Calculated properties

At the r2SCAN+SOC level, the (10-11) surface of TaW2Mo2 [R-3m] (11.2 Å film) shows a density of states within about 0.2 eV of the Fermi level of 0.709 states/eV per atom.
At the r²SCAN level, the neutral point defect V_Bi (5-fold site) in tetragonal Ba2GeBi5 [No. 107] (32-atom simulation cell) shows a density of states within about 0.4 eV of the Fermi level of 0.450 states/eV per atom.
According to r2SCAN+SOC, the (001) surface of BaAsF [Cmcm] (10.8 Å film) has a density of states within about 0.2 eV of the Fermi level of 0.171 states/eV per atom.
At the r2SCAN+D3(BJ) level, the neutral point defect V_Se (site 1 of 3) in trigonal HfTaSe3Te [No. 156] (24-atom simulation cell) shows a mean outward shift of the defect site's first shell of neighbours of -0.021 Å and a largest shift of a host atom of 0.040 Å.
According to r²SCAN, a (100) slab of orthorhombic Ag2GeSTe2 [No. 36] (6.5 Å thick layer) has a computed band gap of 1.06 eV.
At the HSE06 level, the point defect Ca_Sr in tetragonal SrPdSn3 [No. 107] (substituted fraction x = 1/5) (remark: doubtful: it includes the strain energy of another functional's geometry) shows a substitution energy of 0.50 eV.
At the HSE06 level, the point defect In_Zr in rhombohedral Na2ZrTeO6 [No. 148] (substituted fraction x = 1/4) shows a computed widest gap near the Fermi level of 3.935 eV, a computed gap between filled and empty levels of 0.000 eV, a net spin moment of the cell of 1 μB and a largest spin moment on one atom of 0.092 μB.
According to PET-OMat-S (machine-learned potential), tetragonal BeAg2SiSe4 [No. 82] has a shear modulus (Hill average) of 19.93 GPa, a Young's modulus (Hill average) of 53.44 GPa, an elastic constant C11 of 80.69 GPa, an elastic constant C12 of 48.40 GPa, an elastic constant C13 of 45.83 GPa and an elastic constant C33 of 66.00 GPa.
At the PBEsol level, an ultrathin sheet of Ga2SeS shows a computed widest gap near the Fermi level of 2.291 eV and a computed gap between filled and empty levels of 2.291 eV.
According to PBEsol, the point defect Ag_Pd (site 1 of 4) in tetragonal Pd9CuSn2 [No. 123] (substituted fraction x = 1/18) has a substitution energy of 0.03 eV.
According to PBEsol+DMFT, Co2Ni3 [I4/mmm] has a largest lasting moment of a d shell in the paramagnet of 1.101 μB, a largest instantaneous moment of a d shell of 1.696 μB and a mass enhancement of the quasiparticles of 2.529.
At the r²SCAN level, a (100) slab of tetragonal NbVB [No. 139] (8.2 Å thick layer) shows a density of states within about 0.2 eV of the Fermi level of 0.711 states/eV per atom.
According to r²SCAN, ZnCoTe2O6 [P21/c] has a volume of 12.1 Å³ per atom.
According to r²SCAN, hexagonal HfPdNiAl [No. 186] has a density of states within about 0.4 eV of the Fermi level of 0.504 states/eV per atom.
According to revM06, the point defect Re_Zn in wurtzite zinc sulphide (substituted fraction x = 1/24) has a computed gap between filled and empty levels of 2.719 eV, a net spin moment of the cell of 1 μB and a largest spin moment on one atom of 0.719 μB.
According to SCAN, the neutral point defect V_Si (site 2 of 2) in orthorhombic ZrSi3O8 [No. 65] (24-atom simulation cell) has a net spin moment of the cell of 4 μB and a largest spin moment on one atom of 0.652 μB.
According to PBEsol, a (100) slab of orthorhombic SrMg2O3 [No. 71] (8.3 Å thick layer) has a surface energy of 1.46 J/m².
According to HISS, a (010) slab of monoclinic Ti4W [No. 11] (4.6 Å thick layer) has a density of states within about 0.2 eV of the Fermi level of 0.976 states/eV per atom.
According to r²SCAN, the neutral point defect C_i in orthorhombic Mo2Ir3B5 [No. 44] (50-atom simulation cell) has a density of states within about 0.4 eV of the Fermi level of 0.383 states/eV per atom.
At the r2SCAN-L level, a (11-20) slab of rhombohedral InAlSe2 [No. 160] (3.7 Å thick layer) (remark: doubtful: it includes the strain energy of another functional's geometry) shows a surface energy of 0.06 J/m².
At the PBEsol+DMFT level, the point defect Pb_Tl in cubic MgTl2CoF6 [No. 225] (substituted fraction x = 1/6) shows a largest lasting moment of a d shell in the paramagnet of 2.956 μB and a largest instantaneous moment of a d shell of 2.964 μB.
At the PBEsol level, monoclinic copper gallium sulfide [No. 12] shows a volume of 18.9 Å³ per atom. In experiments on CuGaS2 (I-42d), the volume is 18.72 Å³/atom (diffraction).
According to PBEsol, tetragonal TiBi4 [No. 124] has a bulk modulus of 36 GPa.
At the r2SCAN+rVV10 level, trigonal CuGe4 [No. 152] shows a density of states within about 0.4 eV of the Fermi level of 0.389 states/eV per atom.